Calculations on Mn2NiS2Se in P3m1 (+2% biaxial strain in the (11-20) plane) with revPBE (remark: doubtful) yield a DOS near EF (about ±0.2 eV) of 0.425 states/eV per atom, a spin polarization near the Fermi level of 36.48 % and a maximum local spin moment of 4.034 Bohr magnetons. When unstrained HfO2 (phase not stated) is measured, the smallest direct gap is 5.9 eV. With GW (G₀W₀@PBE), we obtain for t-hafnium oxide (-2% uniaxial strain along [001]) a calculated minimum vertical band gap of 6.183 eV. Calculations on TiGe2O6 in C2 (+1.5% uniaxial strain along [001]) with GGA-PBEsol (remark: doubtful) yield a mh* (harmonic average over directions) of 4.211 m_0. With r²SCAN, we obtain for Cs2TlVF6 in R-3m a magnetic moment per atom of 0.2 Bohr magnetons per atom. Calculations on InGaSbP in R3m with GGA-PBEsol yield a volume of 27 Å^3/atom. With GGA-PBEsol, we obtain for NaNbS3 in R3c (remark: doubtful: the cell is unstable against strain in DFT) an elastic stiffness c11 of 44.19 GPa, an elastic stiffness c12 of 102.4 GPa, an elastic stiffness c13 of 41.08 GPa, an elastic stiffness c33 of 62.59 GPa and an elastic stiffness c44 of -318.2 GPa. In experiments on In2S3 (I41/amd), the band gap is 2.12 eV (powder, optical characterisation). Calculations on indium sulfide (In2S3) in R-3m with HSEsol yield a calculated E_gap of 1.2 eV. With MACE-MPA-0 (machine-learned potential), we obtain for Cu2ScAl3O8 in R-3m a polycrystalline shear modulus in the Voigt-Reuss-Hill approximation of 69.29 GPa, a VRH-averaged elastic modulus E of 182.0 GPa, an elastic stiffness c11 of 265.0 GPa, an elastic stiffness c12 of 113.9 GPa, an elastic stiffness c13 of 99.57 GPa and an elastic stiffness c33 of 310.1 GPa. With GGA-PBEsol, we obtain for AgCuAl in P3m1 (+4.5% shear strain between [1-100] and [11-20]) an average nearest-neighbor distance of 2.583 Å, a shortest bond length from Cu to its first coordination sphere of 2.520 Å and a d_max from Cu to its first coordination shell of 2.863 Å. Calculations on Zr2PtAg in P4/mmm with GGA-PBEsol yield a volume of 19 Å^3/atom. Calculations on SnWSe4 in P2/m (at 2 GPa) with r²SCAN yield a DOS near EF (about ±0.2 eV) of 0.352 states/eV per atom. In experiments on CdSnO3 (perovskite), the band gap is 3.0 eV. Calculations on CdSnO3 in C2/m with HSE06@PBE yield a calculated E_gap of 2.0 eV.